DFT results

Calculations on VNi5 (C2/m, #12) with HSE06 yield a formation energy from the elements of 0.00 eV atom⁻¹. With r²SCAN, we obtain for Hf6NO (R-3) a compression modulus of 159 GPa. Calculations on LiNaBi2Ti4O12 (Amm2) with SevenNet-0 (machine-learned potential) (remark: without LO-TO splitting) yield a highest-frequency Γ mode without LO–TO splitting of 822 cm^-1. Calculations on In5GaAlN7 (R3m) (-1% uniaxial strain along [0001]) with r²SCAN yield a mean transverse strain ε_trans of 0.200 %. With PBEsol, we obtain for LiAgSc2Se4 (I-4, #82) a formation energy from the elements of -1.16 eV atom⁻¹. Calculations on cubic monocalcium silicate perovskite with HSE06 yield a unit-cell edge length a of 3.570 Å, a calculated density of 4.240 g/cm³, an average nearest-neighbor distance of 1.933 Å, a minimum first-shell distance around Ca of 2.524 Å and a longest Ca–X distance (X = first-shell neighbor) of 2.524 Å. When it is measured, the density is 4.25 g/cm³ (perovskite). Calculations on Rb2TlTb3S6 (C2/m) with HSE06 yield a maximum spin magnetic moment on a single atom of 5.987 μB. With PBEsol, we obtain for CoPtNi2Si4 (Amm2, #38) (Amm2 order with 50% unlike pairs) (remark: doubtful: it relaxed to a cell whose proportions differ from the given one's by over 8%) a calculated bandgap of 0.00 eV. Calculations on CTe2 (carbon ditelluride) (P42/mnm, #136) with r2SCAN+D3(BJ) yield a calculated minimum vertical band gap of 1.271 eV. Calculations on HfPo (P63/mmc, #194) with PBEsol+SOC yield a volume of 24.6 Å³ per atom. In the lab, it shows a volume of 23.95 Å³/atom (diffraction). Calculations on ordered SnS0.2Se0.6Te0.2 (I4mm, #107) (-1% uniaxial strain along [001]) with HSE06 yield an E_strain of 0.714 meV per atom and a uniaxial stress (tension positive) of -0.820 GPa. Calculations on CdClI (P21/m) (+3.6% uniaxial strain along [001], other dimensions held) with r2SCAN+D3(BJ) yield an E_strain of 4.877 meV per atom and a uniaxial stress (tension positive) of 1.556 GPa. With BLYP, we obtain for C15 ZrFe2 (Fd-3m) (remark: doubtful: it includes the strain energy of another functional's geometry) a formation energy from the elements of -0.27 eV atom⁻¹. Experiment gives it a formation enthalpy of -75 kJ/mol (298.15 K, value recommended from a review of earlier thermodynamic measurements). Calculations on Ba2SnSb2 (Immm, #71) with PBEsol yield a density of states N(E) averaged over approximately E_F ± 0.2 eV of 0.453 states/eV per atom. Calculations on TiSnS2Se2 (Cm) (-0.8% uniaxial strain along [010]) with TM yield a density of states N(E) averaged over approximately E_F ± 0.2 eV of 0.208 states/eV per atom. With PBEsol, we obtain for RaMgBiH (P3m1, #156) a Debye characteristic temperature from elastic data of 195.9 K.